{"compound": "MoIr3Mn2", "space_group": "C2/m", "method": "MACE-MPA-0 (machine-learned potential)", "remark": "not the ground state", "cell volume per atom [Å³ per atom]": 14.0}
{"compound": "TiW2AlC2", "space_group": "P6_3/mmc", "system": "+3% (0001) biaxial strain", "method": "LAK", "electronic density of states near the Fermi level (within about 0.4 eV) [states/eV per atom]": 0.435}
{"compound": "U2Fe3Al", "space_group": "P6_3/mmc", "method": "GGA-PBEsol", "remark": "doubtful; without LO-TO splitting", "maximum zone-center phonon frequency (no LO-TO splitting) [cm^-1]": 420}
{"compound": "ordered SnS0.2Te0.8", "space_group": "Imm2", "method": "HSE06", "theoretical direct band gap [eV]": 0.391}
{"compound": "MnPdCo3Ni3", "space_group": "Amm2", "method": "PET-OMat-S (machine-learned potential)", "frequency of the lowest Γ-point optical mode (negative values denote imaginary frequencies) [cm^-1]": 112.7}
{"compound": "Cu5AuAgIn5", "space_group": "Cm", "method": "SevenNet-l3i5 (machine-learned potential)", "Hill-averaged shear modulus GH [GPa]": 17.86, "polycrystalline Young's modulus (Hill) [GPa]": 49.50, "Poisson's ratio (Hill)": 0.386, "longitudinal acoustic velocity (polycrystalline average) [km/s]": 3.343, "transverse sound velocity vt of the polycrystalline aggregate [km/s]": 1.441, "elastic-constant Debye temperature TD [K]": 180.8}
{"compound": "In4AlN3Sb2", "space_group": "Cm", "method": "r²SCAN", "cell volume per atom [Å³ per atom]": 20.7}
{"compound": "La2Ru3CoAl4", "space_group": "P-4m2", "system": "in the La2Ru3CoGa4 lattice", "method": "GGA-PBEsol", "bulk modulus B [GPa]": 118}
{"compound": "Sn2GeC", "space_group": "I-42d", "method": "rSCAN", "remark": "doubtful: it includes the strain energy of another functional's geometry", "enthalpy of formation [eV per atom]": 0.50}
{"compound": "Zr2Nb2Cr6CoNi", "space_group": "P2/m", "method": "MACE-MPA-0 (machine-learned potential)", "frequency of the lowest Γ-point optical mode (negative values denote imaginary frequencies) [cm^-1]": 83.09}
{"compound": "TiNbMo2O6", "space_group": "R3", "system": "at p = 5 GPa", "method": "GGA-PBEsol", "magnetic moment [μB per atom]": 0.03}
{"compound": "GeSb", "space_group": "Pmna", "method": "HSE06", "cell volume per atom [Å³ per atom]": 23.9}
{"compound": "Cu4PdSn", "space_group": "C2", "method": "r²SCAN", "cell volume per atom [Å³ per atom]": 13.7}
{"compound": "Ba3GeTe4", "space_group": "P4/mmm", "method": "r²SCAN", "cell volume per atom [Å³ per atom]": 40.5}
{"compound": "MnFeB8", "space_group": "P2/m", "method": "SCAN", "magnetic moment [μB per atom]": 0.05}
{"compound": "SnTe2", "space_group": "Pa-3", "method": "SG4", "remark": "doubtful", "electronic density of states near the Fermi level (within about 0.4 eV) [states/eV per atom]": 0.579}
{"compound": "YMnSb2", "space_group": "P4/nmm", "method": "PBEsol+DMFT", "largest persistent d-electron local moment in the paramagnet [μB]": 3.422, "max. instantaneous d moment [μB]": 3.586}
{"compound": "In2Al4As3P3", "space_group": "P3m1", "system": "+0.75% (0001) biaxial strain", "method": "revPBE0", "theoretical electronic band gap [eV]": 2.30}
{"compound": "pyrite-type ZnO2", "method": "mTASK", "theoretical direct band gap [eV]": 4.174}
{"compound": "Cu8FeCo", "space_group": "Cmmm", "method": "r²SCAN", "enthalpy of formation [eV per atom]": 0.05}
{"compound": "beta-MnO2", "space_group": "P42/mnm", "observed": "volume 9.24 Å³/atom (diffraction)", "method": "HSE06", "cell volume per atom [Å³ per atom]": 9.1}
{"compound": "Ba2GaNbO6", "space_group": "Fm-3m", "method": "r²SCAN", "enthalpy of formation [eV per atom]": -2.99}
{"compound": "ScNi4In", "space_group": "F-43m", "method": "HSE06", "theoretical electronic band gap [eV]": 0.00}
{"compound": "Fe3Co", "space_group": "Cmmm", "method": "SCAN", "remark": "doubtful: it includes the strain energy of another functional's geometry", "enthalpy of formation [eV per atom]": -0.10}
{"compound": "GeHf6C6Sn", "space_group": "R3m", "method": "GGA-PBEsol", "electronic density of states near the Fermi level (within about 0.4 eV) [states/eV per atom]": 0.231}
{"compound": "Ca2RuAg3O6", "space_group": "C2/m", "method": "HSE06", "magnetic moment [μB per atom]": 0.25}
{"compound": "Au2InGaTe4", "space_group": "I-42m", "method": "GGA-PBEsol", "remark": "without LO-TO splitting", "maximum zone-center phonon frequency (no LO-TO splitting) [cm^-1]": 200}
{"compound": "LaN2", "space_group": "Fm-3m", "method": "LDA", "electronic density of states near the Fermi level (within about 0.2 eV) [states/eV per atom]": 1.359, "mean Fermi velocity ⟨vF⟩ [10⁵ m/s]": 3.166}
{"compound": "C17H22B10", "space_group": "P-1", "system": "at p = 2 GPa", "observed": "C17H22B10 (P-1) at ambient pressure: volume 9.63 Å³/atom (293 K, diffraction)", "method": "r²SCAN+D3(BJ)", "cell volume per atom [Å³ per atom]": 8.1}
{"compound": "Co2Ir3NiAl6", "space_group": "Pm", "method": "GGA-PBEsol", "theoretical electronic band gap [eV]": 0.00}
{"compound": "InAl5P2Sb4", "space_group": "Cm", "method": "HSEsol", "theoretical electronic band gap [eV]": 0.94}
{"compound": "NbRe2S3Se3", "space_group": "P3m1", "method": "HSE06+D3(BJ)", "theoretical electronic band gap [eV]": 0.00}